Ti₃SiC₂ MAX phase by vdW-DF3-opt2 => B0 191 GPa; vs experiment: bulk modulus = 190 GPa
rhombohedral CsGeI₃ by vdW-DF2 => unit cell dimension a 8.682 Å, lattice parameter c 11.200 Å; vs experiment: a = 8.358, c = 10.61 Å (293 K, diffraction)
fluorite CdF2 (Fm-3m), on the r2SCAN structure by RPA => B0 118 GPa; vs experiment: bulk modulus = 105.4 GPa (adiabatic)
spinel Ni₃S₄ by r2SCAN0 => E_form -0.61 eV/atom; vs experiment: formation enthalpy = -0.4458 eV/atom (298.15 K, assessed value in thermochemical tables)